- rhombohedral Na₇TaO₆ in R3, #146: OFR2 mean electron mass 0.43 electron masses
- trigonal Sr₃Se₂Te in P3̄m1, #164: SOGGA energy of formation -1.9 eV per atom
- rhombohedral InAu₂Sb in R3̄m, #166, ε_[11̄00] = +1.6%, uniaxial: r2SCAN+SOC density of states within about 0.2 eV of the Fermi level 0.433 states/eV per atom, mean Fermi velocity 10.76 10⁵ m/s, energy relative to the unstrained cell 0.401 meV/atom, uniaxial stress, positive in tension 0.385 GPa
- monoclinic CuZnInSe₃ in Cm, #8: HISS theoretical smallest direct gap 1.482 eV, hole mass (harmonic mean over directions) 0.337 m_e
- trigonal InGa₅P₃Sb₃ in P3m1, #156, (112̄0) in-plane biaxial strain of -2%: GGA-PBEsol lowest optical phonon at the zone centre (negative if imaginary) 22.31 cm⁻¹
- SrMgCu2Hg2 in P-3m1: HSE12s (remark: without LO-TO splitting) top optical phonon 189 cm⁻¹
- hexagonal ordered Mg₂RhSn₀.₅Ge₀.₅ in P6̄m2, #187: PET-MAD-S 1.6 (machine-learned potential) shear modulus (Hill average) 39.69 GPa, Young's modulus (Hill average) 103.7 GPa, elastic constant C11 162.2 GPa, elastic constant C12 99.27 GPa, elastic constant C13 41.02 GPa, elastic constant C33 134.8 GPa
- monoclinic RbSiH₂ in C2, #5: N12-SX theoretical smallest direct gap 3.146 eV, hole mass (harmonic mean over directions) 2.307 m_e
- Hf4Sb3AsBi4 in I4mm: r²SCAN volume 26 Å³ per atom
- MgPd5 in Cmmm: PET-MAD-S 1.6 (machine-learned potential) volume 15 Å³ per atom
- half-Heusler NaCdAs: GGA-PBEsol lowest optical phonon at the zone centre (negative if imaginary) 130.8 cm⁻¹
- rhombohedral Cs₃TlF₄ in R3m, #160, (0001) plane strained biaxially by +2%, remaining dimensions unchanged: PET-MAD-S 1.6 (machine-learned potential) (remark: without LO-TO splitting) top optical phonon 221 cm⁻¹
- Sc2SnSe in R-3m: GGA-PBEsol energy of formation -1.1 eV per atom
- hexagonal Zr₃Ti₃Ge₂As in P6̄2m, #189, (0001) in-plane biaxial strain of +2%: HISS density of states within about 0.2 eV of the Fermi level 0.265 states/eV per atom, mean in-plane stress, positive in tension 4.542 GPa
- rhombohedral SrIrZn₂ in R3m, #160, (0001) in-plane biaxial strain of -3%: HSE12s volume 22 Å³ per atom
- orthorhombic zirconium germanate (ZrGeO₄) in Cmmm, #65, P = 2 GPa: MACE-MPA-0 (machine-learned potential) volume 11 Å³ per atom [observed: ZrGeO4 (I41/a) at ambient pressure: volume = 10.41 Å³/atom (diffraction)]
- cubic perovskite CsYbCl₃: GGA-PBEsol density 4.620 g/cm³
- BaGa4Al3 in P4/mmm: LDA density of states within about 0.2 eV of the Fermi level 0.298 states/eV per atom
- trigonal ordered Mg₀.₇₅Hg₀.₂₅O in P3m1, #156: r²SCAN theoretical smallest direct gap 0.541 eV
- FrRb2Ag3Bi2 in R-3m: HSE theoretical band gap 1.4 eV
- monoclinic AgHBrI in Pm, #6: MS0 (remark: doubtful: the gap is so narrow that the bands may be inverted) hole mass (harmonic mean over directions) 0.358 m_e
- cubic cadmium polonide (CdPo) in F4̄3m, #216: GGA-PBEsol (remark: without LO-TO splitting) top optical phonon 124 cm⁻¹
- monoclinic InAu₂Bi in Pm, #6: r²SCAN (remark: doubtful: it relaxed to a cell whose proportions differ from the given one's by over 8%; without LO-TO splitting) top optical phonon 120 cm⁻¹
- orthorhombic BaIrGe₃ in Fmm2, #42: SOGGA11 density of states within about 0.4 eV of the Fermi level 0.409 states/eV per atom
- SnNb2O6 in C2/c, -4.5% biaxial strain in the (001) plane: GGA-PBEsol lowest optical phonon at the zone centre (negative if imaginary) 61.58 cm⁻¹, mean electronic relative permittivity 7.295, long-wavelength refractive index (mean over directions) 2.701
- orthorhombic Bi₄Se₃O₄ in Amm2, #38, (010) in-plane biaxial strain of -3.6%: r²SCAN volume 19 Å³ per atom
- Nb5In3 in Cmmm: vdW-DF3-opt1 density of states within about 0.2 eV of the Fermi level 0.640 states/eV per atom
- orthorhombic Ta₄CoCuAl₄ in Amm2, #38: HSE12 volume 15 Å³ per atom
- rhombohedral ordered Ba₀.₅Sr₀.₅ICl in R3m, #160: r2SCAN+D3(BJ)-ATM mean electron mass 0.80 electron masses
- tetragonal Ag₂CaSiTe₄ in I4̄2m, #121: HSE theoretical band gap 1.9 eV
- cubic VRhSb in F4̄3m, #216, P = 7.5 GPa: SCAN volume 17 Å³ per atom
- rhombohedral BaVF₆ in R3̄m, #166: AM05 theoretical band gap 0.0 eV